MnCo2Fe8 (C2/m, No. 12) by GGA-PBEsol -> electronic density of states near the Fermi level (within about 0.4 eV) 1.017 states/eV per atom, spin polarization near EF 13.93 %, maximum spin magnetic moment on a single atom 2.414 μB
La2O2Cl5 (Cmmm, No. 65) by HSE06 hybrid DFT -> theoretical E_gap 0.0 eV
C14H20AgF12N2O2 (P2/c, No. 13) by BEEF-vdW (remark: doubtful: it includes the strain energy of another functional's geometry) -> enthalpy of formation -0.6 eV per atom
Mg5Hg3 (Cmmm, No. 65) by MACE-MPA-0 (machine-learned potential) -> V/N 22 Å^3/atom [observed: Mg5Hg3 (P63/mcm): volume 21.90 Å³/atom (diffraction)]